Computed values

We ran rev-vdW-DF2 on VMn3Te8 (space group R-3m) and found that its cell volume per atom is 25.8 Å3/atom. When InCo3AuNi (space group P-6m2, #187) is calculated with r2SCAN, the cell volume per atom is 13.9 Å3/atom. When Cu4Ti (space group I4/m, #87) (ε_biax = +3% in the (001) plane) is calculated with PET-OMat-S (machine-learned potential), the cell volume per atom is 12.8 Å3/atom. When ordered Mg0.4Cd0.6Se (space group I-4m2, #119) is calculated with BLYP, the cell volume per atom is 29.7 Å3/atom. When SnMgCSe (space group Amm2, #38) is calculated with r2SCAN, the cell volume per atom is 21.0 Å3/atom. We ran MS-B86bl on IrMoTaTi (space group F-43m, #216) and found that its cell volume per atom is 15.6 Å3/atom. We ran r2SCAN on Ni5Co (space group P-62m, #189) and found that its cell volume per atom is 10.5 Å3/atom. When Ni3CoFe2Re4 (space group P4mm, #99) is calculated with PBEsol, the cell volume per atom is 12.2 Å3/atom. We ran PET-OMat-S (machine-learned potential) on In2Si2O7 (space group P21/m, #11) ([100] axis strained uniaxially by +1.5%) and found that its cell volume per atom is 12.3 Å3/atom. When unstrained In2Si2O7 (C2/m) is measured, the volume is 11.89 Å³/atom (300 K, diffraction). We ran PBEsol on Al2Cu2Pd2TiZr (space group P-4m2, #115) ([001] axis strained uniaxially by +0.75%) and found that its cell volume per atom is 14.8 Å3/atom. We ran r2SCAN on W6Nb7O30 (space group P3, #143) and found that its cell volume per atom is 13.1 Å3/atom. When CoRhMnGe (space group F-43m, #216) ([111] axis strained uniaxially by -1%) is calculated with r2SCAN, the cell volume per atom is 12.7 Å3/atom. We ran PBEsol on gamma-MnS (space group P63mc, #186) (under 1 GPa pressure) (remark: not the ground state) and found that its cell volume per atom is 20.8 Å3/atom. Experimentally, MnS (F-43m) at ambient pressure has a volume of 21.95 Å³/atom (diffraction). We ran r2SCAN on CuPt4Ni3 (space group P4/mmm, #123) (remark: doubtful) and found that its cell volume per atom is 13.2 Å3/atom. When Al12AuPtSr2 (space group I4/mmm, #139) is calculated with PET-OMAD-S (machine-learned potential), the cell volume per atom is 20.0 Å3/atom. We ran MACE-MPA-0 (machine-learned potential) on AlAgPtSc (space group F-43m, #216) and found that its cell volume per atom is 17.0 Å3/atom.